DFT results

M'-dysprosium tantalate, under uniaxial strain of -1% in the [010] direction | SCAN (remark: not the ground state) | maximum spin magnetic moment on a single atom 4.911 μB
Ti2Pd3 (space group Cmcm) | r²SCAN | a 14.30 Å | lattice parameter b 4.696 Å | unit-cell parameter c 4.603 Å | mass per unit volume 8.918 g/cm3 | mean nearest-neighbour distance 2.629 Å; vs observed: a = 14.33, b = 4.64, c = 4.61 Å (diffraction, on the paper's own axes)
Hf2CGe (space group Imm2), same cell size and shape as Hf2CSi | LAK | N(E) within ~0.2 eV of E_F 0.635 states/eV per atom | mean magnitude of the group velocity on the Fermi surface 3.531 10⁵ m/s
zinc indate (ZnIn2O4), isolated sheet | GGA-PBEsol (remark: doubtful) | work function φ 6.40 eV